Calculated properties

antifluorite Na2Se was studied in LDA, where its calculated lowest direct bandgap equals 2.050 eV. Within LDA, CdO in Fm-3m is found to have a Voigt–Reuss–Hill shear modulus of 51.28 GPa, an aggregate Young's modulus Y (VRH) of 139.2 GPa, a c11 of 240.5 GPa, a c12 of 124.3 GPa, a c44 of 47.18 GPa and a Voigt-Reuss-Hill Poisson ratio ν_VRH of 0.358. NWZr in P4/nmm was studied in PET-MAD-S 1.6 (machine-learned potential), where its lowest optical-branch frequency at the BZ center (negative for an imaginary mode) equals 58.90 1/cm. AlGa2P2Sb in Cm (on the lattice of Ga2AlP2As) was studied in HSE06@PBE, where its calculated electronic band gap equals 1.26 eV. Within WC, Cu2LiSi in Fm-3m (on the lattice of LiCu2Ge) is found to have an electronic DOS in a window of about ±0.2 eV centered on the Fermi energy of 0.236 states/eV per atom and an average vF of 10.41 10⁵ m/s. wurtzite InN was studied in rSCAN, where its mean atomic volume equals 15.6 A^3/atom. Experiment gives InN (P63mc) a volume of 15.39 Å³/atom (diffraction). rock-salt TaC in Fm-3m was studied in r2SCAN, where its mean atomic volume equals 11.1 A^3/atom. When TaC (Fm-3m) is measured, the volume is 11.04 Å³/atom (diffraction). ordered Ta0.5Nb0.5P in Pc was studied in PBE, where its Voigt–Reuss–Hill shear modulus equals 116.6 GPa, its aggregate Young's modulus Y (VRH) equals 292.3 GPa, its highest Γ-point phonon frequency of the simulation cell equals 402.8 1/cm, its NbP–TaP mixing energy (I41md endmembers as reference) equals -1.601 meV atom⁻¹, its Voigt-Reuss-Hill Poisson ratio ν_VRH equals 0.253 and its polycrystalline longitudinal sound velocity equals 6.354 km/s.